Computed values

In experiments on CaTe (Fm-3m), the volume is 31.93 Å³/atom (diffraction). According to r2SCAN+D3(BJ), CaTe [R-3m] has a volume of 42.9 Å³ per atom. At the r2SCAN meta-GGA level, AlGa2BiN4 [Fmm2] shows a volume of 13.1 Å³ per atom. At the DFT-LDA level, ZnCa3O [Pm-3m] (+2% biaxial strain in the (110) plane) shows a volume of 21.2 Å³ per atom. When KO3I (P1) is measured, the volume is 17.76 Å³/atom (diffraction). At the vdW-DF2 level, KO3I [P21/m] shows a volume of 20.7 Å³ per atom. According to PET-OMAD-S (machine-learned potential), PbHgCu2S3Se [P1] (P1 order with 50% unlike pairs) has a volume of 22.3 Å³ per atom. At the PET-MAD-S 1.6 (machine-learned potential) level, Sn7Ge5Pb2 [Cm] shows a volume of 31.7 Å³ per atom. According to r2SCAN meta-GGA, FeMnGe [Pmmn] (+1.6% biaxial strain in the (001) plane) has a volume of 13.7 Å³ per atom. At the r2SCAN-L level, Ir6AgNi [P4/mmm] shows a volume of 14.5 Å³ per atom. According to PET-MAD-S 1.6 (machine-learned potential), AlPt3 [Pm-3m] (-1% biaxial strain in the (111) plane) has a volume of 14.6 Å³ per atom. At the rMS-RPBEl level, GaAlSc3N5 [Imm2] shows a volume of 10.8 Å³ per atom. At the rev-vdW-DF2 level, AlGaTe2 [P-6m2] shows a volume of 31.0 Å³ per atom. According to DFT (PBEsol), CoRuZrGe [P42/mmc] has a volume of 14.3 Å³ per atom. According to HSE06 hybrid DFT, GaMg2Zr [I4/mmm] has a volume of 20.6 Å³ per atom. At the vdW-DF3-opt1 level, Ge4SSe2Te [P2/m] (at 3 GPa) shows a volume of 21.5 Å³ per atom. Experimentally, unstrained Cu3AsS4 (Pmn21) has a volume of 18.37 Å³/atom (diffraction). At the DFT (PBEsol) level, Cu3AsS4 [P-43m] (+2% uniaxial strain along [001]) shows a volume of 17.9 Å³ per atom. Measurements on C7H4BrNO (P21) find a volume of 11.71 Å³/atom (100 K, diffraction). According to r2SCAN+D3(BJ), C7H4BrNO [P21] has a volume of 11.5 Å³ per atom. According to r2SCAN meta-GGA, Hg6MgTe7 [R3m] has a volume of 35.3 Å³ per atom. According to r2SCAN+SOC, Ag2Rh4Sc2B [I4/mmm] has a volume of 14.8 Å³ per atom. According to PET-OMat-S (machine-learned potential), Nb3BaO8 [C2/m] has a volume of 18.5 Å³ per atom. According to SevenNet-0 (machine-learned potential), Au4Ti [I4/m] (+1.5% uniaxial strain along [110]) has a volume of 17.5 Å³ per atom. At the r2SCAN meta-GGA level, Ni4RhFe [Amm2] shows a volume of 11.4 Å³ per atom. According to optB88-vdW, PbCoIrMn [F-43m] has a volume of 15.6 Å³ per atom. According to DFT (PBEsol), CuIrTi2Hf2 [P4/mmm] (-1.2% biaxial strain in the (001) plane) has a volume of 16.4 Å³ per atom. According to vdW-DF3-opt2, BiCd3Cl3 [Pm] (remark: doubtful: the cells may differ in a second way, such as a distortion that only some of them made, so their differences needn't come from the stated change) has a volume of 31.3 Å³ per atom.